Calculations on BaF6Fr2Pb in R3, no. 146 with r2SCAN yield a volume of 24.0 Å^3/atom.

When PdF4 (Fdd2) is measured, the volume is 12.57 Å³/atom (diffraction). Calculations on PdF4 in Fdd2 with HSE06 (remark: doubtful) yield a volume of 13.1 Å^3/atom.

With HSE06, we obtain for Cd2Pb4S3Se3 in C2/m, no. 12 a volume of 25.9 Å^3/atom.

Calculations on Tl2PdCl3Br in Amm2 with r2SCAN yield a volume of 31.8 Å^3/atom.

With PBEsol, we obtain for Co4ZnZr3 in R-3m, no. 166 a volume of 14.5 Å^3/atom.

With optPBE-vdW, we obtain for Cd4S2SeTe in C2/m, no. 12 a volume of 23.9 Å^3/atom.

Calculations on BiLuO3 in R-3, no. 148 with PET-OMAD-S (machine-learned potential) yield a volume of 14.8 Å^3/atom.

Calculations on AuFe4Nb in F-43m, no. 216 with PBEsol yield a volume of 12.6 Å^3/atom.